Simulation summary

compound & symmetry & case & theory & remark & result & observed \\
\hline
Li2Ga2TeSe3 & Fmm2 & - & DFT-PBEsol & doubtful & average electron effective mass 0.15 mₑ & - \\
ordered In$_{0.5}$Ga$_{0.5}$Te$_{0.25}$S$_{0.75}$ & R3m & - & PBE+D3(BJ) & - & density 4.788 g/cc; mean NN distance 2.520 Å; unit-cell edge length a 3.858 Å; lattice constant c 47.86 Å; avg. distance from S to its 3 NNs 2.457 Å; avg. distance from Te to its 3 NNs 2.792 Å & - \\
InMo$_6$As & Pm$\bar{3}$ & neutral As vacancy (VAs), supercell of 32 atoms & DFT-PBE & - & DOS within ~0.4 eV of E$_F$ 0.563 states/eV per atom & - \\
TaVSi4 & F222 & - & DFT-PBEsol & - & DOS within ~0.4 eV of E$_F$ 0.401 states/eV per atom & - \\
ferroelectric LiNbO3 & R3c & (11-20) surface, 7.7 Å film & DFT (LDA) & - & ionisation energy 7.35 eV & - \\
Al1 As6 Ga1 In4 & Cm & (010) face, 18.9 Å thick film & r²SCAN+D3(BJ)-ATM & - & surface formation energy 0.72 J/m^2 & - \\
β-ZnP$_2$ & P2$_1$/c & (001) face, 11.2 Å thick film & DFT (LDA) & - & ionisation energy 5.35 eV & - \\
rock-salt ZrN & Fm$\bar{3}$m & (110) face, 9.7 Å thick film & DFT (LDA) & doubtful: it includes the strain energy of another functional's geometry & surface formation energy 3.14 J/m^2 & - \\
HfTiSi2 & - & (100) film, about 7 Å thick (on the ordered crystal's own axes), with Nb for the outermost Ti & HSE03 & - & calculated bandgap 0.00 eV & - \\
cubic WNiSr$_2$O$_6$ & - & - & DFT-r2SCAN & - & cell volume per atom 12.3 A^3/atom & WNiSr2O6 (I4/m): volume 12.22 Å³/atom (diffraction) \\
ZnPbO$_2$ & P2$_1$/m & (010) face, 9.2 Å thick film & DFT-PBEsol & doubtful: the cells may differ in a second way, such as a distortion that only some of them made, so their differences needn't come from the stated change & conduction band minimum below the vacuum level 2.85 eV & - \\
SnSSe & C2/m & 2D sheet, 1 ML & PBEsol+D3(BJ) & doubtful & hole eff. mass (directional harmonic avg.) 0.449 mₑ & - \\
GaNi$_2$As & Pmn2$_1$ & (100) face, 3.5 Å thick film & DFT-PBE & - & E$_{vac}$ − E$_F$ 4.52 eV & - \\
ordered Mg$_{0.5}$Hg$_{0.25}$Zn$_{0.25}$Te & R3m & - & DFT-PBE & - & unit-cell edge length a 4.568 Å; lattice constant c 44.88 Å; density 5.068 g/cc; mean NN distance 2.777 Å; shortest nearest-neighbor distance 2.691 Å & - \\
GaP & R-3m & - & PBE+D3(BJ) & - & cell volume per atom 20.7 A^3/atom & GaP (F-43m): volume 20.24 Å³/atom (diffraction) \\
Mg$_2$GeHfO$_6$ & R3 & Hf-site Ga (GaHf), substitution level 1/4 & optB86b-vdW & - & total magnetic moment per cell 0.999 μB; largest local spin magnetic moment μ$_{spin}$ 0.086 μB & - \\
VF4 & - & O substituting for F (1-fold site) in a sheet, 12.5% O & DFT (LDA) & - & relative variation of the area per atom 1.983 % & - \\
AlSb & F-43m & (110) surface, 4.4 Å film & DFT-PBE & - & ionisation energy 4.94 eV & ionisation energy 5.22 eV (single crystal, (110) face, 2e+17 carriers per cm³, 300 K, p-type, photoemission threshold) \\
Bi2Te3 & R-3m & - & GLLB-SC & - & hole eff. mass (directional harmonic avg.) 0.081 mₑ & hole mass 0.21 m_e (300 K) \\
SnO & Pmn2$_1$ & 2D sheet, 3 ML & rev-vdW-DF2 & - & mean NN distance 2.148 Å; geometric thickness (center to center of the outermost atoms) 14.49 Å; mean layer spacing 5.903 Å & - \\
ordered In$_{0.2}$Al$_{0.8}$P$_{0.5}$As$_{0.5}$ & Cm & - & DFT-PBE & - & E$_f$ -0.48 eV per atom & - \\
rutile RuO$_2$ & - & (001) face, 6.2 Å thick film & MACE-MPA-0 (machine-learned potential) & - & surface formation energy 1.60 J/m^2 & - \\
Tl & Im-3m & (111) surface, 9.2 Å film & RPBE & doubtful: it includes the strain energy of another functional's geometry & surface formation energy 0.14 J/m^2 & Tl (phase not stated): mean surface energy 0.56 J/m² (553 K) \\
MoNbS$_2$Se$_2$ & P$\bar{6}$m2 & Se-site P (PSe), substitution level 1/8 & rev-vdW-DF2 & - & DOS within ~0.4 eV of E$_F$ 0.410 states/eV per atom & - \\